matlockite-type SrFCl in P4/nmm (-1.2% biaxial strain in the (001) plane) was studied in PBEsol, where its computed smallest direct gap equals 5.681 eV.

Within HSE06@PBE, hafnon (HfSiO<sub>4</sub>) (under +3.38% shear between [100] and [001]) is found to have a computed smallest direct gap of 7.628 eV.

Within PBE+SOC, rock-salt RbBr in Fm-3m, no. 225 (under 2 GPa) is found to have a computed smallest direct gap of 4.342 eV. In the lab, RbBr (Fm-3m) at ambient pressure shows a band gap of 7.7 eV (single crystal).

Within GW (G₀W₀@PBE), antifluorite Li<sub>2</sub>Te in Fm-3m, no. 225 is found to have a computed smallest direct gap of 4.696 eV.

Within PBEsol, InAlO<sub>3</sub> in R32, no. 155 (+3% uniaxial deformation along [1-100]) is found to have a computed smallest direct gap of 2.571 eV.

MgZnO2 in Pmn21 was studied in HSE06@PBE, where its computed smallest direct gap equals 3.524 eV. Measurements on MgZnO2 (alloy, P63mc) find a band gap of 4.5 eV (film).

Within PBE, B<sub>2</sub>NP in R3m, no. 160 (+3% (0001) biaxial strain) is found to have a computed smallest direct gap of 1.143 eV.

Within LDA, 2H-WSe2 in P63/mmc is found to have a computed smallest direct gap of 1.619 eV. Experiment gives WSe2 (P63/mmc) a smallest direct gap of 1.69 eV (0 K, reflectance of the A exciton).

double perovskite Ba<sub>2</sub>LuTaO<sub>6</sub> was studied in LDA, where its computed smallest direct gap equals 3.344 eV.

Pb2HfTiO6 in I4/m was studied in HSE06 (remark: doubtful: the step to a band edge, which was taken from another method's bands, may not hold here), where its computed smallest direct gap equals 3.755 eV.

Within PBE, Pb<sub>5</sub>S<sub>2</sub>Se<sub>3</sub> in R-3m, no. 166 is found to have a computed smallest direct gap of 0.445 eV.

Within PBE, LiScAs2O7 in C2 (-2.4% uniaxial strain along [100]) is found to have a computed smallest direct gap of 3.670 eV.